First-principles data

We ran r²SCAN on Cu3Co2Pt in P-6m2 and found that its volume is 12 Å³/atom.
We ran r²SCAN on AlCoGe in P4/nmm and found that its volume is 14 Å³/atom.
We ran GGA-PBEsol on PbSeS in Ima2 and found that its volume is 25 Å³/atom.
When hexagonal InSc3 is calculated with OFR2, the volume is 23 Å³/atom. Measurements on it find a volume of 23.13 Å³/atom (diffraction).
When PbSnNi2O6 in R3 is calculated with HISS, the volume is 11 Å³/atom.
When PbAuLa in P6_3mc is calculated with PET-OMAD-S (machine-learned potential), the volume is 26 Å³/atom.
We ran MACE-MPA-0 (machine-learned potential) on MgCs2H4 in I4/mmm (+1.2% biaxial strain in the (100) plane) and found that its volume is 20 Å³/atom. As measured, unstrained MgCs2H4 (Pnma) has a volume of 23.59 Å³/atom (diffraction).
When AgSrP in P6_3/mmc is calculated with HSE, the volume is 23 Å³/atom. In the lab, it shows a volume of 23.09 Å³/atom (diffraction).
When Pb3Mg2S5 in R-3m is calculated with r²SCAN, the volume is 23 Å³/atom.
When Hg2Cd4S3TeSe2 in Cm (-2.4% biaxial strain in the (001) plane) is calculated with GGA-PBEsol, the volume is 27 Å³/atom.
When WTaMo4 in Cmmm is calculated with r²SCAN-L, the volume is 16 Å³/atom.
When cubic diamond (C) (+1.2% biaxial strain in the (110) plane) is calculated with MS0, the volume is 6 Å³/atom. Experimentally, unstrained C (Fd-3m) has a volume of 5.67 Å³/atom (293 K, diffraction).
We ran AM05 on Ni2ZrSi2 in Fmmm and found that its volume is 13 Å³/atom. Experimentally, Ni2ZrSi2 (I4/mmm) has a volume of 13.61 Å³/atom (diffraction).
We ran r²SCAN on monoclinic CoAs2 and found that its volume is 15 Å³/atom. In experiments on it, the volume is 15.42 Å³/atom (diffraction).
We ran GGA-PBEsol on Ta2Pd3Ru3Si4 in I4/mmm and found that its volume is 14 Å³/atom.
We ran rev-vdW-DF2 on TaNS in R-3m and found that its volume is 16 Å³/atom.
We ran r²SCAN+rVV10 on Cd2Sn2SeTe3 in Pm and found that its volume is 33 Å³/atom.
We ran HISS on Si6CSn2Ge3 in C2 (+0.8% biaxial strain in the (001) plane) and found that its volume is 21 Å³/atom.
We ran GGA-PBEsol on zinc-blende MgSe (-2.25% biaxial strain in the (110) plane) and found that its volume is 26 Å³/atom.
When PbB2HfSe6 in R-3 is calculated with LAK, the volume is 26 Å³/atom.
When GaKGeSe2S2 in C2 is calculated with GGA-PBEsol, the volume is 27 Å³/atom.
When WTa in Cmmm is calculated with LDA, the volume is 16 Å³/atom.
When Ni5V in Cmmm is calculated with r²SCAN, the volume is 11 Å³/atom.
When Cu3Au-type Ir3Nb is calculated with r²SCAN-L, the volume is 15 Å³/atom. Experiment gives Ir3Nb (Pm-3m) a volume of 14.75 Å³/atom (diffraction).
When PbSnGe2Te6 in P312 (-1% biaxial strain in the (0001) plane) is calculated with rVV10, the volume is 33 Å³/atom.
We ran GGA-PBEsol on B2 SrO and found that its volume is 15 Å³/atom. As measured, SrO (Fm-3m) has a volume of 17.18 Å³/atom (diffraction).
When Al2Ga2InSb5 in I-4m2 is calculated with LDA, the volume is 30 Å³/atom.
We ran r²SCAN0 on MgCd5SSe5 in R3 and found that its volume is 27 Å³/atom.
When RbHS in Cmcm (at 1.5 GPa) is calculated with GGA-PBEsol, the volume is 23 Å³/atom.
We ran GGA-PBEsol on RhCu in Pm-3m and found that its volume is 13 Å³/atom.
We ran MACE-MPA-0 (machine-learned potential) on Ce6Ga2ON in Fm-3m and found that its volume is 23 Å³/atom.
We ran r²SCAN on Zn3Be2Se4Te in R3m (-3% biaxial strain in the (11-20) plane) and found that its volume is 21 Å³/atom.